Simulation summary

Si2TiS3Se3 [P3m1] by LDA => density of states within about 0.2 eV of the Fermi level 0.105 states/eV per atom
PbAu$_{2}$ZnGa [P3m1, No. 156] by PBEsol+D3(BJ) => density of states within about 0.2 eV of the Fermi level 0.409 states/eV per atom
NbCrN [P4/nmm, No. 129], +1% uniaxial strain along [001] by PBEsol => density of states within about 0.2 eV of the Fermi level 0.368 states/eV per atom, energy relative to the unstrained cell 1.575 meV/atom, uniaxial stress, positive in tension 4.725 GPa
Sc$_{3}$AgGa$_{2}$ [P4/mmm, No. 123] by r²SCAN+D3(BJ) => density of states within about 0.2 eV of the Fermi level 0.676 states/eV per atom
MoCu2 [I4/mmm], on the lattice of NbCu2 by rev-vdW-DF2 => density of states within about 0.2 eV of the Fermi level 0.681 states/eV per atom, mean Fermi velocity 4.989 10⁵ m/s
AuAgCuZn [F$\bar{4}$3m, No. 216] by SCAN+rVV10 => density of states within about 0.2 eV of the Fermi level 0.270 states/eV per atom, mean Fermi velocity 12.86 10⁵ m/s
Ta4Pt [Fmmm] by MS-PBEl => density of states within about 0.2 eV of the Fermi level 1.030 states/eV per atom
AuZn$_{2}$Al$_{6}$ [P$\bar{6}$2m, No. 189] by OFR2 => density of states within about 0.2 eV of the Fermi level 0.265 states/eV per atom
In$_{2}$SnBi$_{2}$ [C2/m, No. 12], -1% biaxial strain in the (100) plane by PBEsol (remark: doubtful) => density of states within about 0.2 eV of the Fermi level 0.486 states/eV per atom, energy relative to the unstrained cell 1.533 meV/atom
PdNiIn2 [Fm-3m] by HSE06 => density of states within about 0.2 eV of the Fermi level 0.291 states/eV per atom, mean Fermi velocity 11.86 10⁵ m/s, shear modulus (Hill average) 38.75 GPa, Young's modulus (Hill average) 105.8 GPa, elastic constant C11 158.5 GPa, elastic constant C12 116.6 GPa
ordered Ba$_{0.5}$Ca$_{0.5}$AuAg [P$\bar{3}$m1, No. 164] by r²SCAN+D3(BJ) => density of states within about 0.2 eV of the Fermi level 0.290 states/eV per atom
TiCo2Ge [Fm-3m], +2% biaxial strain in the (110) plane by SCAN => density of states within about 0.2 eV of the Fermi level 0.204 states/eV per atom, mean Fermi velocity 4.448 10⁵ m/s, spin polarisation near the Fermi level 99.88 %, largest spin moment on one atom 1.210 μB
Mg$_{4}$LaGa$_{3}$ [P4/mmm, No. 123] by HISS => density of states within about 0.2 eV of the Fermi level 0.294 states/eV per atom
ordered W$_{0.5}$Mo$_{0.5}$ [Cmmm, No. 65] by r2SCAN => density of states within about 0.2 eV of the Fermi level 0.485 states/eV per atom, mean Fermi velocity 8.079 10⁵ m/s, shear modulus (Hill average) 141.7 GPa, Young's modulus (Hill average) 366.6 GPa, Poisson's ratio (Hill average) 0.294, longitudinal speed of sound in a polycrystal 5.753 km/s
Hf$_{4}$Al$_{2}$CN [P$\bar{3}$m1, No. 164] by WC => density of states within about 0.2 eV of the Fermi level 0.368 states/eV per atom
V2Co3 [I4/mmm], at 8 GPa by PBEsol+SOC => density of states within about 0.2 eV of the Fermi level 0.992 states/eV per atom, largest spin moment on one atom 1.109 μB, largest orbital moment on one atom, in size 0.047 μB
LaAu$_{4}$Pd [F$\bar{4}$3m, No. 216] by r2SCAN => density of states within about 0.2 eV of the Fermi level 0.551 states/eV per atom, Drude plasma energy (mean over directions) 4.378 eV, resistivity times mean free path, ρλ (mean over directions) 13.91 10⁻¹⁶ Ω m²
Ta$_{2}$W$_{2}$Ti [C2/m, No. 12] by PBEsol => density of states within about 0.2 eV of the Fermi level 1.036 states/eV per atom, shear modulus (Hill average) 78.78 GPa, Young's modulus (Hill average) 211.7 GPa, Poisson's ratio (Hill average) 0.344, longitudinal speed of sound in a polycrystal 4.590 km/s, transverse speed of sound in a polycrystal 2.241 km/s
MgLaZn2In [I-4m2] by PBEsol => density of states within about 0.2 eV of the Fermi level 0.607 states/eV per atom, shear modulus (Hill average) 38.95 GPa, Young's modulus (Hill average) 97.28 GPa, elastic constant C11 111.9 GPa, elastic constant C12 30.42 GPa, elastic constant C13 48.99 GPa
Ca$_{2}$HfVN$_{4}$ [P2/m, No. 10] by HSE06 (remark: doubtful: a missing or small moment may come from starting with too little spin, or none) => density of states within about 0.2 eV of the Fermi level 0.205 states/eV per atom
Sr$_{2}$CdAu [Amm2, No. 38], on the lattice of Sr2MgAu by HSE06 => density of states within about 0.2 eV of the Fermi level 0.612 states/eV per atom, mean Fermi velocity 4.688 10⁵ m/s
SrRhGe$_{3}$ [I4mm, No. 107], at 5 GPa by N12 => density of states within about 0.2 eV of the Fermi level 0.332 states/eV per atom
In$_{3}$AlN$_{3}$As [Cm, No. 8], on the lattice of Ga3AlN3As by PBEsol => density of states within about 0.2 eV of the Fermi level 0.112 states/eV per atom
WIr [P4/mmm] by LDA => density of states within about 0.2 eV of the Fermi level 0.449 states/eV per atom, mean Fermi velocity 7.739 10⁵ m/s
Co$_{4}$N [Pm$\bar{3}$m, No. 221], +2% uniaxial strain along [111], other dimensions held by PBEsol => density of states within about 0.2 eV of the Fermi level 1.335 states/eV per atom, spin polarisation near the Fermi level -79.76 %, largest spin moment on one atom 1.937 μB, energy relative to the unstrained cell 4.443 meV/atom, uniaxial stress, positive in tension 6.955 GPa [expt.: Co4N (Pm-3m): ordered moment = 1.75 μB (film, for Co, 17 K, polarised neutron reflectivity at 0.5 T)]
Cu$_{2}$GeTe$_{3}$ [Imm2, No. 44], -2.25% uniaxial strain along [001] by HISS => density of states within about 0.2 eV of the Fermi level 0.035 states/eV per atom
NbGe$_{2}$ [I4/mmm, No. 139], on the lattice of WGe2 by PBEsol => density of states within about 0.2 eV of the Fermi level 0.302 states/eV per atom, mean Fermi velocity 7.018 10⁵ m/s
Nb3CrMo4 [P4/mmm] by rMS-RPBEl => density of states within about 0.2 eV of the Fermi level 0.541 states/eV per atom
Hf$_{3}$SSe$_{4}$Te [P3m1, No. 156], +0.5% uniaxial strain along [11-20] by r²SCAN+D3(BJ) => density of states within about 0.2 eV of the Fermi level 0.146 states/eV per atom, energy relative to the unstrained cell 0.228 meV/atom, uniaxial stress, positive in tension 0.568 GPa
BaZnGe [P63/mmc], +1.6% biaxial strain in the (0001) plane by r²SCAN+SOC => density of states within about 0.2 eV of the Fermi level 0.147 states/eV per atom
ZrTiAs$_{2}$O [C2/m, No. 12] by r2SCAN => density of states within about 0.2 eV of the Fermi level 0.198 states/eV per atom
Y2ZrAl6 [P6/mmm], on the lattice of Sc2ZrAl6 by HSE06 => density of states within about 0.2 eV of the Fermi level 0.253 states/eV per atom